Simulation summary

[PBEsol] YSc5WO12 (space group P1), +1% biaxial strain in the (001) plane (remark: without LO-TO splitting): highest-frequency Γ mode without LO–TO splitting = 810 1/cm
[PET-MAD-S 1.6+D3(BJ) (machine-learned potential)] trigonal MgZrTeO6 (space group #149), +3% (11-20) biaxial strain: softest optical mode frequency at q = 0 (negative if unstable) = 70.94 1/cm
[HSE06] rhombohedral K3TaSeTe3 (space group #160), uniaxially strained by +0.8% along [1-100]: softest optical mode frequency at q = 0 (negative if unstable) = 43.47 1/cm
[PBEsol] rhombohedral Hf2TiC2 (space group #166): cell volume per atom = 13.6 Å3/atom
[PET-MAD-S 1.6 (machine-learned potential)] cubic SrPd4Ag (space group #216): aggregate compressional wave velocity VP = 3.987 km s⁻¹, vt (polycrystal) = 1.886 km s⁻¹, Debye temperature from elastic wave velocities = 239.4 K
[r2SCAN+D4] CsCaCO3F (space group P-6m2), on the lattice of CsSrCO3F (remark: without LO-TO splitting): highest-frequency Γ mode without LO–TO splitting = 1446 1/cm
[rev-vdW-DF2] rhombohedral BSe (space group #166), +1.6% (0001) biaxial strain: softest optical mode frequency at q = 0 (negative if unstable) = 125.4 1/cm, directionally averaged lattice thermal conductivity κL at 300 K = 60.55 W/(m K), κ_lat ⊥ c at 300 K = 89.26 W/(m K), directionally averaged lattice thermal conductivity at 300 K without isotope scattering = 121.8 W/(m K)
[r2SCAN] LaCuGa2Al (space group I-4m2), on the lattice of LaAgGa2Al: average nearest-neighbor distance ⟨dNN⟩ = 2.740 Å, average of the 4 shortest interatomic distances from the Cu site = 2.597 Å
[r2SCAN] In2AlNSb2 (space group P3m1), at 2 GPa: ρ0λ along c = 85.06 10⁻¹⁶ Ω m²
[r2SCAN+D3(BJ)] tetragonal BAl2P2As (space group #119): theoretical lowest direct band-gap energy E_dir = 1.120 eV
[PBEsol] cubic Hf2MoPd (space group #225): bulk modulus = 177 GPa
[r2SCAN0+SOC] tetragonal AgInAt4 (space group #82), -1.6% (001) biaxial strain: theoretical electronic band gap = 2.01 eV
[PET-OMAD-S (machine-learned potential)] tetragonal Ta2Rh2In (space group #139): G_VRH = 50.27 GPa, Hill Young's modulus EH = 137.1 GPa, elastic stiffness constant C11 = 229.7 GPa, elastic stiffness constant C12 = 168.1 GPa, elastic stiffness constant C13 = 147.9 GPa, elastic stiffness constant C33 = 168.9 GPa
[MACE-MPA-0 (machine-learned potential)] Hf2TiPt9 (space group P-3m1): bulk modulus = 250 GPa
[PBEsol] tetragonal Na2SbO3F (space group #107): ε(0) = 33.7
[M06-SX] trigonal Cd3Zn3S2Se4 (space group #156), uniaxially strained by +1.6% along [1-100]: theoretical electronic band gap = 1.84 eV
[r2SCAN+rVV10] rhombohedral Sc2Se3 (space group #166): E_form = -1.91 eV/atom
[PBEsol] monoclinic InBiO4 (space group #15): theoretical electronic band gap = 0.00 eV
[r2SCAN] tetragonal CuSiP2 (space group #122): D_calc = 3.597 g/cm³, average nearest-neighbor distance ⟨dNN⟩ = 2.256 Å, a = 5.260 Å, lattice constant c = 10.25 Å, average of the 4 shortest interatomic distances from the Cu site = 2.255 Å
[r2SCAN] Cd4AsPAt2 (space group I-4): cell volume per atom = 34.2 Å3/atom
[PBEsol] Cd2InPN4 (space group Pmn21) (remark: doubtful: the gap is so narrow that the bands may be inverted): me* = 0.18 m0
[vdW-DF3-opt1] D022 NbPd3 (space group #139): cell volume per atom = 15.2 Å3/atom; vs expt.: volume 15.01 Å³/atom (diffraction)
[PET-OMat-S (machine-learned potential)] hexagonal Ti4GePN2 (space group #187): cell volume per atom = 12.6 Å3/atom
[PBEsol] hexagonal Ca3PdAl3Ge2 (space group #189) (remark: doubtful): electronic density of states near the Fermi level (within about 0.2 eV) = 0.399 states/eV per atom
[GW (G0W0@r2SCAN)] Mg2Cd5STe6 (space group R3m), -1.2% biaxial strain in the (0001) plane: theoretical electronic band gap = 1.36 eV
[PBEsol] Lu2Si2O7 (space group C2/m): softest optical mode frequency at q = 0 (negative if unstable) = 89.23 1/cm, directionally averaged lattice thermal conductivity κL at 300 K = 8.868 W/(m K), directionally averaged lattice thermal conductivity at 300 K without isotope scattering = 8.878 W/(m K); vs expt.: thermal conductivity 8.7 W/(m K) (polycrystal, 295 K, steady-state thermoreflectance)
[LDA] Si2S3 (space group R-3m): electronic density of states near the Fermi level (within about 0.2 eV) = 0.191 states/eV per atom
[HSE06] monoclinic In2BNP2 (space group #8), uniaxially strained by -2.25% along [001] (remark: without LO-TO splitting): highest-frequency Γ mode without LO–TO splitting = 952 1/cm
[r2SCAN] trigonal LaZrZn2Sb2 (space group #164): electronic density of states near the Fermi level (within about 0.2 eV) = 0.540 states/eV per atom, ħω_p (directional average) = 3.657 eV, Drude ħω_p (ab-plane component) = 3.683 eV, c-axis Drude plasma frequency = 3.606 eV, mean ρ0 × λ over crystal directions = 19.03 10⁻¹⁶ Ω m², basal-plane ρλ = 18.64 10⁻¹⁶ Ω m²
[r2SCAN] cubic CaLaInSn (space group #216): E_form = -0.66 eV/atom
[r2SCAN+D3(BJ)] orthorhombic FeAs2O (space group #26): E_form = -0.45 eV/atom
[HSE06] tetragonal MgPdGa (space group #107): theoretical electronic band gap = 0.00 eV